DFT results

Within r²SCAN, Ru3Pd3Al5Ga (space group Cmm2, No. 35) is found to have a V/N of 13.7 Å³ per atom.

Within SevenNet-0 (machine-learned potential), Fe8Co3Pt2Ni3 (space group Amm2, No. 38) is found to have a V/N of 11.9 Å³ per atom.

Within PET-OMat-S (machine-learned potential), Fe3Ag5CoNi (space group Pm, No. 6) is found to have a V/N of 14.8 Å³ per atom.

GeBi2Se2Te2 (space group R-3m) was studied in PBEsol, where its V/N equals 27.5 Å³ per atom.

Within PBEsol, LiMgLa2Ru2Si4 (space group C222, No. 21) is found to have a V/N of 17.9 Å³ per atom.

Within r²SCAN, M'-YTaO4 (space group P2/c) is found to have a V/N of 12.3 Å³ per atom. Experiment gives it a volume of 12.22 Å³/atom (diffraction).

Ni3AgSn3 (space group Cm, No. 8) was studied in r²SCAN+rVV10, where its V/N equals 16.9 Å³ per atom.

AgCuIn2Te4 (space group I-42m, No. 121) was studied in PBEsol, where its V/N equals 31.2 Å³ per atom.

Hf4Al3 (space group P6/mmm, No. 191) was studied in PBEsol, where its V/N equals 18.7 Å³ per atom.

MnFe3Ni12 (space group P4/mmm, No. 123) (-0.5% [110] uniaxial strain) was studied in MEAM (force field), where its V/N equals 11.2 Å³ per atom.

Within PET-OMat-S (machine-learned potential), RuIrCu2Al2 (space group Fmm2, No. 42) is found to have a V/N of 13.9 Å³ per atom.

Within r²SCAN, Ba2Sc2O5 (space group P4/mmm, No. 123) is found to have a V/N of 15.8 Å³ per atom.

Within PBEsol, Ta8Nb3 (space group C2/m, No. 12) (at 3 GPa) is found to have a V/N of 17.4 Å³ per atom.

Within r²SCAN, Mg4Zr3TiO12 (space group P4/mmm, No. 123) (at 2 GPa) is found to have a V/N of 12.9 Å³ per atom.

Ag2SnSbSe4 (space group P2/m, No. 10) (-2.4% (001) biaxial strain) was studied in r²SCAN, where its V/N equals 22.9 Å³ per atom.

D0a TaNi3 (+2% [100] uniaxial strain) was studied in SevenNet-l3i5 (machine-learned potential), where its V/N equals 12.4 Å³ per atom. Experiment gives unstrained TaNi3 (Pmmn) a volume of 12.34 Å³/atom (diffraction).